Q: What does rVV10 give for Pb4SO3 [Pm]?
A: The theoretical band gap is 1.3 eV.

Task: estimate the evGW@r2SCAN result for Sb2SSeTe [P21/m] ((010) plane strained biaxially by +2%).
Answer: theoretical smallest direct gap 0.762 eV

Q: What does r²SCAN give for BaSrGe2O6 [Fm-3m] (remark: without LO-TO splitting)?
A: The highest phonon wavenumber at q = 0 (without LO–TO splitting) is 742 cm-1.

Q: What does PBEsol give for Ga5C3N [P63mc] (remark: doubtful)?
A: The electron effective mass m* is 0.14 mₑ.

Task: estimate the HSE06 result for rock-salt HfN [Fm-3m].
Answer: DOS near E_F (about ±0.2 eV) 0.266 states/eV per atom and mean Fermi speed 12.35 10⁵ m/s

Q: What does Stillinger-Weber (force field) give for cubic ZnS ([110], [001] shear strain component = +1.5%)?
A: The strain energy E_s is 0.329 meV atom⁻¹ and the shear stress τ is 0.362 GPa.

Task: estimate the r2SCAN+rVV10 result for CoGa2Se4 [I-42m] (+0.75% biaxial strain in the (001) plane).
Answer: largest on-site spin moment 2.376 μB, strain energy E_s 0.670 meV atom⁻¹ and average in-plane normal stress (+ tensile, − compressive) 0.609 GPa

Q: What does MACE-MPA-0 (machine-learned potential) give for BaIn2O4 [Fd-3m] (4.5 GPa)?
A: The volume per atom is 16 Å^3/atom.
Experimentally, BaIn2O4 (P21/c) at ambient pressure has a volume of 14.68 Å³/atom (diffraction).

Q: What does BLYP give for Ba2HgP2 [I4/mmm]?
A: The electron effective mass m* is 0.35 mₑ.

Task: estimate the rev-vdW-DF2 result for Rb3TlCl4 [I4/mmm] (+1.5% biaxial strain in the (100) plane).
Answer: strain energy E_s 2.266 meV atom⁻¹ and average in-plane normal stress (+ tensile, − compressive) 0.652 GPa

Task: estimate the HSE06+BSE result for LiNbO3-type ZnGeO3 [R3c].
Answer: n at 589 nm including e–h interaction 2.055

Q: What does r²SCAN give for BeZn4SSe4 [R3m]?
A: The hole effective mass (harmonic mean over directions) is 0.341 mₑ.

Q: What does PET-MAD-S 1.6+D3(BJ) (machine-learned potential) give for MgCdZn2S4 [I-42m] (remark: without LO-TO splitting)?
A: The highest phonon wavenumber at q = 0 (without LO–TO splitting) is 382 cm-1.

Q: What does PET-MAD-S 1.6 (machine-learned potential) give for PbWO4 [Cmcm]?
A: The volume per atom is 14 Å^3/atom.
As measured, PbWO4 (I41/a) has a volume of 15.28 Å³/atom (diffraction).

Q: What does LDA give for MgGaPO [Pca21]?
A: The hole effective mass (harmonic mean over directions) is 2.665 mₑ.

Task: estimate the HSE06 result for TiHf2Ge6 [C222].
Answer: DOS near E_F (about ±0.4 eV) 0.326 states/eV per atom

Q: What does optB88-vdW give for YCu2Al [R-3m]?
A: The heat of formation is -0.4 eV/atom.

Q: What does PET-OMAD-S (machine-learned potential) give for Cd5STeSe3 [P1]?
A: The Hill-averaged shear modulus G_H is 14.60 GPa, the Young's modulus (Voigt–Reuss–Hill average) is 39.93 GPa, the maximum zone-centre phonon frequency ω_max of the modelled cell is 261.6 cm-1, the mixing enthalpy with respect to I-4 Cd5STe4 and I-4 Cd5SSe4 is 4.452 meV atom⁻¹, the Poisson's ratio (Voigt–Reuss–Hill average) is 0.367 and the isotropic aggregate V_P is 3.529 km/s.

Task: estimate the r²SCAN result for Cu2HgPbS4 [I-42m] (1 GPa) (remark: without LO-TO splitting).
Answer: highest phonon wavenumber at q = 0 (without LO–TO splitting) 303 cm-1

Q: What does r²SCAN give for calcium ferrite-type SrIn2O4 ((010) plane strained biaxially by -3%) (remark: doubtful: two programs disagree under PBEsol)?
A: The strain energy E_s is 20.20 meV atom⁻¹.

Q: What does HSE06 give for MgZn4S4Te [P1]?
A: The theoretical band gap is 3.1 eV.

Task: estimate the PET-OMAD-S (machine-learned potential) result for ScAgSe2 [P-3m1].
Answer: Hill-averaged shear modulus G_H 21.49 GPa, Young's modulus (Voigt–Reuss–Hill average) 58.55 GPa, elastic stiffness constant C11 108.4 GPa, elastic stiffness constant C12 50.11 GPa, elastic stiffness constant C13 53.75 GPa and elastic stiffness constant C33 105.9 GPa

Q: What does GW (G0W0 from PBE) give for H4PbNCl3 [R3] (8 GPa)?
A: The theoretical band gap is 3.3 eV.

Task: estimate the LDA result for Cd4Zn2S3Se3 [P3m1].
Answer: theoretical band gap 0.5 eV

Q: What does HSE06 give for Mg2PbHgTe4 [P3m1]?
A: The volumetric mass density is 5.385 g/cm³, the average nearest-neighbour interatomic distance is 2.852 Å, the unit-cell parameter a is 4.630 Å, the unit cell dimension c is 16.06 Å and the average distance from the Pb site to its 4 nearest neighbors is 3.150 Å.

Q: What does r²SCAN give for AlGaO2 [Cc]?
A: The heat of formation is -2.2 eV/atom.

Q: What does PBEsol+SOC give for MgVFe4 [F-43m] (remark: doubtful)?
A: The DOS near E_F (about ±0.2 eV) is 0.728 states/eV per atom, the largest on-site spin moment is 2.003 μB and the magnitude of the largest atomic orbital magnetic moment is 0.047 μB.

Task: estimate the r²SCAN result for Al3BN3P [P3m1].
Answer: volumetric mass density 3.130 g/cm³, average nearest-neighbour interatomic distance 1.832 Å, unit-cell parameter a 3.133 Å, unit cell dimension c 10.28 Å and average distance from the Al site to its first coordination shell 1.898 Å

Q: What does HSE06 give for Ca3Cd2Cu2As4 [P-3m1]?
A: The lowest ω_opt(Γ) (< 0 if imaginary) is 50.22 cm-1.

Task: estimate the HSE06 result for Hf2N [I41/amd].
Answer: lowest ω_opt(Γ) (< 0 if imaginary) 119.9 cm-1

Task: estimate the HSE06 result for SnGe2SiTe8 [P-4] (remark: doubtful: it relaxed to a cell whose proportions differ from the given one's by over 8%).
Answer: volume per atom 37 Å^3/atom

Q: What does r2SCAN+rVV10 give for IrPt3Si8 [Pm-3m]?
A: The volume per atom is 16 Å^3/atom.